Computed values

Within r²SCAN, Sc₂OsPb in P4/mmm, #123 is found to have a shear elastic modulus of 38 GPa and a Young's modulus of 101 GPa.
Within HSE06, InGaS3 in Cmc21 is found to have a calculated Eg of 2.76 eV. As measured, InGaS3 (P61) has a band gap of 2.73 eV (imaging spectroscopic ellipsometry).
Within r²SCAN, TiNiOs in P6₃/mmc, #194 is found to have a ΔE for the lowest-energy site swap of two unlike atoms of 1.40 eV.
Within r²SCAN, the (112) surface of Co3Be5 in Cmmm (no spin) is found to have a workfunction of 4.79 eV.
Within r2SCAN+rVV10, CaNdTe₂ in P4/nmm, #129 is found to have an average volume per atom of 31.6 Å^3/atom.
The (21-31) surface of SrAg5 in P6/mmm was studied in r²SCAN, where its surface formation energy equals 0.86 J/m^2.
Within r²SCAN, ordered TiSn₀.₅Si₁.₅ in C222₁, #20 is found to have an average volume per atom of 15.8 Å^3/atom.
ordered HgTe₀.₂S₀.₈ in P3m1, #156 was studied in r2SCAN+rVV10, where its magnetic moment equals 0.00 μB/atom.
Within HSE06, xenotime-type LuPO₄ is found to have a calculated lowest direct bandgap of 7.99 eV, a calculated band gap including spin-orbit coupling of 7.99 eV, a theoretical density of 6.46 g/cm3 and an energy relative to the most stable decomposition products of -159 meV atom⁻¹. In experiments on LuPO4 (I41/amd), the band gap is 8.27 eV (approximate value), the band gap is 8.3 eV and the density is 6.53 g/cm³.
Within r²SCAN, ThIrAl in P-62m, #189 is found to have a theoretical density of 12.10 g/cm3, an energy relative to the most stable decomposition products of -72 meV atom⁻¹, a cohesive energy Ec of 6.56 eV atom⁻¹ and a DOS at the Fermi level of 0.51 per eV per atom.
Within LDA, La2Rh2Cd in P4/mbm is found to have a theoretical density of 9.12 g/cm3, an energy relative to the most stable decomposition products of 47 meV atom⁻¹ and a DOS at the Fermi level of 0.71 per eV per atom.
Within r2SCAN+rVV10, cubic perovskite BaSiO₃ is found to have a calculated Eg of 2.36 eV.
Na2Mo3Te3O16 in C2 was studied in r²SCAN, where its formation energy from the elements equals -1.75 eV atom⁻¹.
Within r²SCAN, V₇Sn in I4/mmm, #139 is found to have an area fraction of {001} facets in the Wulff shape of 20.7 %.
The (11-20) surface of Hf2ZnAl3 in R-3m was studied in r²SCAN, where its workfunction equals 4.29 eV.
ordered CuGaTe₁.₅Se₀.₅ in C2, #5 was studied in r²SCAN, where its formation energy from the elements equals -0.39 eV atom⁻¹.